Simulation summary

| crystal | space group | system | measured | functional | remark | result |
|---|---|---|---|---|---|---|
| BaVN2 | Cmce | - | - | r²SCAN | - | enthalpy of formation -1.29 eV/atom |
| delta′-SrSiO3 | P21/c | - | - | DD-RSH-CAM | - | computed fundamental gap at the DD-RSH-CAM level 8.76 eV |
| antiperovskite Co$_3$SnC | - | - | - | r²SCAN | - | volume per atom 11.2 Å3/atom |
| Ti6NiC4 | Cmcm | - | - | r²SCAN | - | G-modulus 137 GPa; Young's modulus 336 GPa |
| NbSe$_3$ | P2$_1$/m, no. 11 | - | - | r2SCAN+rVV10 | - | K$_0$ 45 GPa |
| PrIrBr | P-3m1, no. 164 | (0001) surface | - | r2SCAN+rVV10 | - | γ$_{surf}$ 0.11 J/m² |
| Ti$_2$ZnGa | P4/mmm, no. 123 | (111) surface | - | r²SCAN | - | γ$_{surf}$ 1.74 J/m² |
| GdCoAl$_5$ | Cmcm, no. 63 | - | - | r2SCAN+rVV10 | - | magnetization M 0.00 μB/atom |
| La$_2$Al$_{17}$ | R-3m, no. 166 | - | - | r²SCAN | - | enthalpy of formation -0.18 eV/atom |
| orthorhombic perovskite LaInO$_3$ | - | - | - | r2SCAN+rVV10, without spin-orbit coupling, over all directions | - | CBM effective mass 0.48 m_0 |
| Tb$_3$Au$_3$Ga$_8$ | Immm, no. 71 | (123) surface | - | r²SCAN | - | work function 4.23 eV |
| Zr$_2$TiO$_6$ | P4$_2$/mnm, no. 136 | - | - | r2SCAN+rVV10 | - | magnetization M 0.00 μB/atom |
| beta-USi$_2$ | - | - | - | GGA-PBEsol | - | K$_0$ 135 GPa |
| Ga$_3$SiCN$_3$ | Pmn2$_1$, no. 31 | - | - | r²SCAN | - | electron density-of-states effective mass 0.27 m_0; hole density-of-states effective mass 1.81 m_0; minimum energy separation to the next conduction band for states near the CBM 1.59 eV; lightest principal electron mass 0.27 m_0; largest principal value of the conduction-band effective mass tensor 0.30 m_0; splitting between the spin-up and spin-down conduction band minima 0.00 eV |
| BiHg4Se2Cl5 | P21/c | - | - | r2SCAN+rVV10 | - | G-modulus 9 GPa; Young's modulus 24 GPa |
| W7Mo | R-3m | interstitial B | - | r²SCAN | - | binding energy for single-B insertion -2.09 eV; volume occupied by a single inserted B atom 9.8 Å^3; total magnetic moment of the cell with one extra B atom relative to the pristine cell 0.00 Bohr magnetons |
| AgCd2AlSe4 | I-42m | (101) surface | - | r²SCAN | - | γ$_{surf}$ 0.40 J/m² |
| Ba$_2$PO$_3$N | Pnma, no. 62 | - | - | r2SCANh | - | computed energy gap 4.83 eV |
| BaYCuTe3 | Cmcm | - | - | HSE | - | computed minimum direct band gap 1.52 eV |
| InGe6Se8 | R-3 | (0001) surface | - | RPBE | - | adsorption energy of atomic hydrogen at the GGA-RPBE level -0.13 eV; DFT-RPBE OH adsorption energy 0.01 eV; DFT-RPBE adsorption energy of atomic hydrogen minus that of OH -0.14 eV |
| TiSi2-type TiGe$_2$ | - | (131) surface | - | r²SCAN | on (131), with the saddle 0.50 eV below the gas | kinetic barrier to dissociative adsorption of H$_2$O gas with the r2SCAN meta-GGA 0.00 eV |
| TiRh$_4$In$_3$ | Im-3m, no. 229 | - | - | r²SCAN | - | enthalpy of formation -0.60 eV/atom |
| YAgCd$_2$ | Cmcm, no. 63 | - | - | r2SCAN+rVV10 | - | mass per unit volume 7.94 g cm⁻³; energy above the lowest-energy combination of other phases 20 meV per atom; energy of cohesion 2.84 eV/atom; electronic density of states at the Fermi level N(E$_F$) 0.46 per eV per atom |
| Zr$_2$GaSb$_3$ | P-4m2, no. 115 | (001) surface | - | r²SCAN | - | r²SCAN ΔE$_{ads}$(H) 0.01 eV |
| 12R-Rb$_2$LiFeF$_6$ | R-3m, no. 166 | - | - | r2SCAN+U | - | K$_0$ 46 GPa |
| ThRh$_2$In$_2$ | Cmc2$_1$, no. 36 | - | - | r²SCAN | - | degree of elongation of the equilibrium particle shape 1.01; flatness of the crystal's equilibrium form 1.05; fraction of the Wulff shape covered by the predominant {hkl} family 18 %; Wulff-averaged surface energy 1.106 J/m²; E$_{form}$ (5 nm NP) -0.542 eV/atom; sphericity (Wulff construction) 0.95 |
| CaPbTe$_2$ | R-3m, no. 166 | - | - | HSE06 with spin-orbit coupling | - | difference between the direct and fundamental band gaps (HSE06+SOC) 0.00 eV; SOC-induced band gap narrowing (HSE06) 0.88 eV |
| NiSO$_4$ | Cmcm, no. 63 | - | volume = 10.68 Å³/atom (diffraction) | r2SCAN+U | - | volume per atom 10.7 Å3/atom |
| CuPt-ordered In$_{0.5}$Ga$_{0.5}$P | - | - | band gap = 1.8 eV (spontaneously ordered sample, approximate value) | r²SCAN | - | computed minimum direct band gap 1.09 eV |
| EuMoO$_4$ | I4$_1$/a, no. 88 | (114) surface | - | r2SCAN+U | - | γ$_{surf}$ 0.66 J/m² |
| Heusler Co$_2$NbAl | Fm-3m, no. 225 | pair: Al Nb | - | PET-OMATPES scaled to r2SCAN, in a cluster expansion on structures that the potential relaxed and DFT didn't | or higher | critical temperature for disordering from a machine-learned interatomic potential's cluster expansion, scaled to density functional theory 4000 K; temperature of complete disorder from a cluster expansion fitted to a machine-learned potential and scaled to DFT 4000 K |
| NaPt$_3$B | P6/mmm, no. 191 | - | - | r²SCAN | - | G-modulus 43 GPa; Young's modulus 119 GPa |